With DFT (r2SCAN), we obtain for trigonal caesium bismuth bromide (space group P-3m1, No. 164) a lattice constant a of 8.035 Å and a lattice constant c of 9.935 Å. As measured, it has a = 7.967, c = 9.842 Å (layered vacancy-ordered perovskite, 300 K, powder XRD).
Calculations on tetragonal cobaltous fluoride (space group P42/mnm, No. 136) with r2SCAN-L yield a spin moment of Co of 2.58 μB. In the lab, it shows an ordered moment of 2.57 μB (for Co, at a low temperature).
Calculations on NiCO3 (space group R-3c) with rVV10 yield a lattice constant a of 4.650 Å and a lattice constant c of 14.768 Å. When it is measured, a = 4.612, c = 14.735 Å (diffraction).
Calculations on monoclinic NaCeP2Se6 (space group P21/c, No. 14) with optB88-vdW yield a lattice constant a of 12.200 Å, a lattice constant b of 7.719 Å, a lattice constant c of 11.749 Å and a cell angle β of 111.72 degrees.
Calculations on orthorhombic CaBi2 (space group Cmcm, No. 63) with optB86b-vdW yield a volume of 30 Å³/atom. In experiments on CaBi2 (Cmcm), the volume is 30.82 Å³/atom (diffraction).
Calculations on orthorhombic caesium lead bromide with vdW-DF2 (remark: it relaxed far from the starting structure) yield a bulk modulus of 17 GPa. As measured, it has a bulk modulus of 15.5 GPa.
With vdW-DF3-opt2, we obtain for tetragonal RhSn2 (space group I4/mcm, No. 140) a lattice constant a of 6.448 Å and a lattice constant c of 5.730 Å. As measured, it has a = 6.398, c = 5.643 Å (CuAl2 type, quenched from above 500 C).
Calculations on monoclinic Ba3Ta2Se9 (space group P21/c, No. 14) with optB88-vdW yield an energy of formation of -1.4 eV/atom.
Calculations on A15 Zr3Au with DFT (PBE) yield an energy of formation of -0.4 eV/atom.
Calculations on TaCl3 (space group C2/m) with r2SCAN+D4 yield a net moment of 0.0 μB/atom.
With revPBE+D3, we obtain for dhcp lanthanum metal a lattice constant a of 3.645 Å and a lattice constant c of 11.681 Å. Measurements on La (P63/mmc) find a = 3.774, c = 12.171 Å (α, hP4, 298 K).
With hybrid DFT (HSE06), we obtain for orthorhombic holmium ferrite (space group Pnma, No. 62) (on the r2SCAN+U structure) (remark: on the structure from r²SCAN+U, of the electrons alone, at long wavelengths) a refractive index of 2.23 and a birefringence of 0.0554. When HoFeO3 (Pnma) is measured, the size of the birefringence is 0.042 (orthorhombic perovskite, at 633 nm).